DFT results

r2SCAN+rVV10 run on AuBr6FeK2 [P-1] finished: volume = 29 Å³/atom
r²SCAN run on GeNa3O3Rb [P21] finished: volume = 20 Å³/atom
GGA-PBE run on Cs2F6MgYb [Fm-3m] finished: volume = 17 Å³/atom
r²SCAN run on NbO6RbSrTi [Cm] finished: volume = 13 Å³/atom
GGA-PBE run on PbCrS2Cl [Pnma] finished: volume = 22 Å³/atom
r2SCAN+rVV10 run on Cl6Cs4Sn [P4/nmm] finished: volume = 35 Å³/atom
r2SCAN+U run on CrMg2O4 [Fd-3m] finished: volume = 10 Å³/atom
r²SCAN run on Al(SeO3)Br·6H2O [R3] finished: volume = 10 Å³/atom
r²SCAN run on Cu3F12Tl4 [R-3] finished: volume = 15 Å³/atom
r2SCAN+rVV10 run on RbMoO2F3 [Imma] finished: volume = 16 Å³/atom
r²SCAN run on As5Nb4Rh5 [I-4] finished: volume = 18 Å³/atom
r²SCAN run on silver iodate [Pnma] finished: volume = 15 Å³/atom; vs lab value: AgIO3 (Pca21): volume 15.94 Å³/atom (diffraction)
HSE06 run on LiO4SiY [I-4] finished: volume = 11 Å³/atom
r2SCAN+rVV10 run on Cd3In2S6 [P3m1] finished: volume = 24 Å³/atom
r²SCAN run on AlPt [I4/m] finished: volume = 17 Å³/atom
r2SCAN+D4 run on As3SbSe6 [P1] finished: volume = 27 Å³/atom